Simulation summary

1. Pt3CoGe2Si2 (space group Pm): PBE mean atomic volume 15 A^3/atom
2. Bi4S3Se3 (space group Pm): rVV10 mean atomic volume 28 A^3/atom
3. ZrNbC2 (space group R-3m): PET-MAD-S 1.6 (machine-learned potential) mean atomic volume 12 A^3/atom
4. YTaO4 (space group I-4m2): SevenNet-l3i5 (machine-learned potential) mean atomic volume 15 A^3/atom; vs measured: YTaO4 (P2/c): volume 12.25 Å³/atom (diffraction)